PBE run on orthorhombic Hf₃Si₃N₈ (Imm2, No. 44) (remark: doubtful: it includes the strain energy of another functional's geometry) finished: formation energy = -0.97 eV/atom
PBEsol run on TiTaC2 (P4/mmm), (110) surface, 6.6 Å film finished: density of states within about 0.2 eV of the Fermi level = 0.275 states/eV per atom
HSE06@PBE run on HfSn2S5Se (Cm), sheet, 2 layers finished: electron affinity = 5.30 eV
r2SCAN+SOC run on Al (Fm-3m) finished: density of states within about 0.4 eV of the Fermi level = 0.380 states/eV per atom
MACE-MPA-0 (machine-learned potential) run on δ-WN finished: formation energy = -0.26 eV/atom [experiment: formation enthalpy -24.5 kJ/mol (δ, WC-type, 298 K)]
LDA run on 2H-AlP(101̄0) surface, 10.0-Å-thick slab finished: electron affinity = 4.14 eV
rev-vdW-DF2 run on hexagonal NbSSe (P6̄m2, No. 187), iodine-for-selenium substitution, 1 of 8 replaced (remark: doubtful) finished: density of states within about 0.4 eV of the Fermi level = 0.608 states/eV per atom
LDA run on FeSe (P4/nmm), sheet, 3 layers (remark: doubtful) finished: work function = 4.20 eV [experiment: FeSe (P4/nmm): work function 5.05 eV (on the (001) face, by laser photoemission, on a cleaved crystal)]
PBE run on L10 PtPd(110) surface, 13.6-Å-thick slab (remark: doubtful: it includes the strain energy of another functional's geometry) finished: surface energy = 1.68 J/m2
PBE+D3(BJ) run on cubic BAs(110) surface, 5.1-Å-thick slab finished: work function = 5.34 eV
PBEsol run on orthorhombic Li₆Cl₄IBr (Cmmm, No. 65) finished: density = 2.867 g/cm³, mean distance to the nearest neighbour = 2.513 Å, lattice constant a = 5.356 Å, lattice constant b = 15.78 Å, lattice constant c = 5.350 Å, mean distance from Br to its 6 nearest neighbours = 2.691 Å
LDA run on VBr3 (R-3) finished: largest spin moment on one atom = 1.801 μB
PBEsol run on NbCo2 (Fd-3m) finished: lattice constant a = 6.636 Å [experiment: a = 6.758 Å (C15 Cu2Mg type)]
WC run on monoclinic ordered K₂Sn₀.₅Si₀.₅O₃ (P2₁/m, No. 11) (remark: doubtful: it includes the strain energy of another functional's geometry) finished: energy of mixing from K2SnO3 and K2SiO3 in the Pnma structure = 35.27 meV/atom
HSE06@PBE run on perovskite BaZrS3 (Pnma), (001) surface, 10.4 Å film finished: calculated smallest direct gap = 2.112 eV [experiment: bulk BaZrS3 (perovskite, Pnma): band gap 1.73 eV (direct, UV-Vis and photoluminescence)]
PBE+D3(BJ) run on MgSnO2I2 (Pmm2), sheet, 1 layer finished: mean distance to the nearest neighbour = 2.369 Å, height between the outermost atoms = 6.335 Å, lattice constant a = 3.623 Å, lattice constant b = 4.025 Å